compound & symmetry & system & functional & remark & result & measured \\
\hline
Sr-Mg-Zn compound SrMg$_{2}$Zn$_{2}$ & I4/mmm & - & MS-PBEl & - & V/N 24.6 Å³ per atom & - \\
La2Y3LuO9 & P3m1 & +1.6% biaxial strain in the (10-10) plane & DFT-r2SCAN & - & V/N 14.5 Å³ per atom & - \\
gadolinium manganese silicide (GdMn$_{2}$Si$_{2}$) & I4/mmm & (001)-plane biaxial strain: +0.8% & SevenNet-l3i5 (machine-learned potential) & - & elastic strain energy 1.366 meV atom⁻¹; mean in-plane stress (negative in compression) 1.701 GPa & - \\
manganese sulfide (MnS) & P4$_{2}$/mnm & - & DFT-HSE06 & - & computed VBM–CBM gap 3.33 eV & - \\
Al$_{3}$GaN$_{2}$P$_{2}$ & P3m1 & (11-20)-plane biaxial strain: +0.75% & DFT-r2SCAN & - & elastic strain energy 1.232 meV atom⁻¹; mean in-plane stress (negative in compression) 1.851 GPa & - \\
Rb3K2LiAs2 & R-3m & - & PET-OMat-S+D3(BJ) (machine-learned potential) & - & E$_{f}$ -0.39 eV/atom & - \\
platinum cobalt nickel germanide (Pt$_{2}$CoNiGe$_{2}$) & P-4m2 & - & PBEsol+SOC & - & density of states N(E) averaged over approximately E$_{F}$ ± 0.2 eV 0.461 states/eV per atom & - \\
In4NAs2Sb & R3m & -1% uniaxial strain along [0001] & PET-OMat-S (machine-learned potential) & - & elastic strain energy 0.729 meV atom⁻¹; uniaxial normal stress (compression negative) -0.845 GPa & - \\
double perovskite AlNbO$_{6}$Sr$_{2}$ & - & uniaxial strain ∥ [111]: +2.4% & DD-RSH-CAM & - & computed VBM–CBM gap 5.83 eV & - \\
C$_{3}$H$_{3}$BrO$_{2}$ & Cmc2$_{1}$ & under 4 GPa pressure & vdW-DF-C09 & - & computed min. direct gap 2.755 eV & - \\
cesium indium zinc selenide (CsInZnSe$_{2}$) & Cmme & - & GAM & doubtful: the gap is so narrow that the bands may be crossed or inverted & computed min. direct gap 0.165 eV & - \\
AsBa$_{2}$N$_{4}$V & P4mm & in the Ba$_{2}$SbVN$_{4}$ lattice & rev-vdW-DF2 & - & density of states N(E) averaged over approximately E$_{F}$ ± 0.2 eV 0.167 states/eV per atom & - \\
Cu$_{4}$In$_{4}$SSe$_{7}$ & Imm2 & -3.6% [010] uniaxial strain, lateral dimensions fixed & DFT-r2SCAN & doubtful: the gap is so narrow that the bands may be crossed or inverted & computed min. direct gap 0.042 eV & - \\
C$_{22}$H$_{12}$N$_{2}$O$_{2}$S & P-1 & under 3 GPa pressure & rVV10 & - & lattice constant a 6.650 angstrom; cell parameter along the b axis 10.15 angstrom; lattice parameter c 10.32 angstrom; crystallographic density D$_{x}$ 1.804 g/cm3; average nearest-neighbor distance 1.205 angstrom; min. O–1NN distance 1.454 angstrom & C22H12N2O2S (P-1): a = 7.175, b = 10.612, c = 10.682 Å (173.1 K, X-ray diffraction, on the paper's own axes) \\
Cs2K4I5Br & Amm2 & +1.8% shear strain between [001] and [010] & DFT-PBEsol & - & computed VBM–CBM gap 3.77 eV & - \\
cesium rubidium potassium phosphide (Cs3RbK2P2) & P3m1, #156 & - & PET-MAD-S 1.6 (machine-learned potential) & - & lowest optical phonon frequency at Γ (imaginary shown as negative) 37.23 cm⁻¹ & - \\